First-principles data

In3S4 in P-43m, no. 215 / DFT-PBEsol (remark: without LO-TO splitting) / highest Γ-point phonon frequency: 270 1/cm
Ta4BC in P4/mbm, no. 127 / PET-OMat-S (machine-learned potential) / G_Hill: 158.4 GPa / VRH Young's modulus: 395.5 GPa / C11: 503.5 GPa / C12: 117.8 GPa / C13: 165.0 GPa / C33: 451.4 GPa
Sc2Ge2O5 in P-3m1, no. 164 / SG4 (remark: doubtful: the k-mesh, or the interpolation on it, may be too coarse) / strong-absorption edge at α = 10 × 10⁴ cm⁻¹: 2.221 eV
ordered CsCaAs0.25P0.25Sb0.5 in Aem2, no. 39 / DFT-HSE06 / calculated lowest direct band-gap energy E_dir: 2.342 eV
ordered RbI1.5Br0.5 in C2/m, no. 12 / optB86b-vdW / calculated band gap: 1.84 eV
ordered Nb0.8Ta0.2C in I4/m, no. 87 / AM05 / density of states within about 0.2 eV of the Fermi energy: 0.365 states/eV per atom
Pt5Cu in P-62m / vdW-DF2 (remark: doubtful: it includes the strain energy of another functional's geometry) / energy relative to the Cmmm phase: 68.81 meV atom⁻¹
V2WMo2 in R-3m / DFT-PBEsol / cell volume per atom: 14.4 Å3/atom
Co3CrV4 in P4/mmm, no. 123 / PET-OMat-S (machine-learned potential) / frequency of the lowest Γ-point optical mode (negative values denote imaginary frequencies): 86.76 1/cm
MoPtO4 in P-1, no. 2 / PET-MAD-S 1.6 (machine-learned potential) / cell volume per atom: 10.9 Å3/atom
ZnPb5Se5Te in P3, no. 143 / PET-OMat-S (machine-learned potential) / C11: 42.18 GPa / C12: 46.36 GPa / C13: 17.91 GPa / C33: 39.11 GPa / C44: 10.75 GPa
Hg6TeS3Se2, sheet, +2.4% biaxial strain in its plane / DFT-PBEsol / directional harmonic mean hole mass ⟨1/mh*⟩⁻¹: 0.253 m_0 / E(ε) − E(0): 3.982 meV atom⁻¹ / average in-plane stress σ2D (+ tensile, − compressive): 0.909 N/m
Pt3BaGe in I4mm, no. 107, cell parameters taken from BaAu3Ge / optB88-vdW / density of states within about 0.2 eV of the Fermi energy: 0.632 states/eV per atom
wolframite indium tantalate, -2% biaxial strain parallel to (010) / DFT-PBEsol / me*: 1.02 m_0
NbTiLaO6 in P-31c, no. 163 / DFT-HSE06 / Debye temperature from elastic constants: 476.1 K
Cu4BaSe3 in Cmcm, no. 63, +3% biaxial strain parallel to (100) / DFT (LDA) / density of states within about 0.4 eV of the Fermi energy: 0.099 states/eV per atom
TaMg2N3 in C2/c, no. 15, +1.5% [010] uniaxial strain, lateral dimensions fixed / DFT (LDA) / directional harmonic mean hole mass ⟨1/mh*⟩⁻¹: 0.598 m_0
AlFeGe in I4mm, no. 107 / SevenNet-0 (machine-learned potential) / G_Hill: 46.37 GPa / VRH Young's modulus: 126.5 GPa / energy relative to the P4/nmm phase: 117.3 meV atom⁻¹ / VRH Poisson's ratio: 0.364 / isotropic aggregate VP: 5.737 km/s / transverse acoustic velocity vT in polycrystalline form: 2.649 km/s
V2Mo5 in C2/m / DFT-PBEsol / frequency of the lowest Γ-point optical mode (negative values denote imaginary frequencies): 141.9 1/cm
Cu3Ti2 in I4/mmm, no. 139, +1% biaxial strain parallel to (001) / optB88-vdW / density of states within about 0.2 eV of the Fermi energy: 0.891 states/eV per atom / spin polarization near EF: -5.29 % / largest single-site spin moment (m_max): 0.297 μ_B
MgZnSn2P4O16 in C2/m / DFT-HSE06 / calculated band gap: 4.79 eV
1T-palladium ditelluride, -1.5% biaxial strain parallel to (10-10) / PET-OMat-S (machine-learned potential) / cell volume per atom: 24.9 Å3/atom; vs experimental value: unstrained PdTe2 (P-3m1): volume 23.90 Å³/atom (113 K, diffraction)
BaLiSi in P63/mmc / DFT-PBEsol / B0: 29 GPa
ordered Be3Cd0.5Hg0.5Se4 in F-43m, no. 216, cell parameters taken from Be6CdHgS8 / DFT-PBEsol / median energy of optical transitions: 6.050 eV
ZnMg2S2Se in I4mm, no. 107 / DFT-r2SCAN / mass density: 3.937 g/cm^3 / mean NN distance: 2.529 angstrom / unit-cell edge length a: 3.722 angstrom / length of lattice vector c: 15.65 angstrom / mean distance d_avg of the 6 nearest atoms from the Mg site: 2.632 angstrom
ZnInI3 in C2/m, no. 12 / r²SCAN+rVV10 / directional harmonic mean hole mass ⟨1/mh*⟩⁻¹: 0.720 m_0
Ga3Nb4 in P6/mmm, no. 191 / SG4 / density of states within about 0.2 eV of the Fermi energy: 0.840 states/eV per atom
MnFeO3 in P21/m, no. 11, at 8 GPa / DFT (LDA) / density of states within about 0.2 eV of the Fermi energy: 0.489 states/eV per atom / spin polarization near EF: -59.32 % / largest single-site spin moment (m_max): 3.623 μ_B
GaFe5 in Cmmm, no. 65 / mBEEF / calculated band gap: 0.00 eV
Ag2Nb in P6/mmm, no. 191, cell parameters taken from NbCu2 / BLYP / calculated band gap: 0.00 eV
Pd5Ti3 in P4/mmm, no. 123 / BEEF-vdW / C33: 225.9 GPa / C44: 57.93 GPa / VRH Poisson's ratio: 0.372
vanadium(III) fluoride (VF3) in Pm-3m, no. 221, 90° spiral magnetic order / DFT-r2SCAN / magnetization M: 0.00 μ_B/atom